| crystal | symmetry | case | theory | atomic volume [Å³/atom] | experimental value |
|---|---|---|---|---|---|
| Cs2V2TeSSe4 | P1 | - | HISS | 32.4 | - |
| Pb4MgSe2Te3 | R3m, No. 160 | - | hybrid DFT (HSE06) | 30.7 | - |
| B1 AlN | - | -0.5% (001) biaxial strain | DFT (PBEsol) | 8.2 | unstrained AlN (P63mc): volume = 10.43 Å³/atom (diffraction) |
| CaB2O4 | Cccm, No. 66 | - | DFT (r2SCAN) | 9.6 | CaB2O4 (Pccn): volume = 10.35 Å³/atom (diffraction) |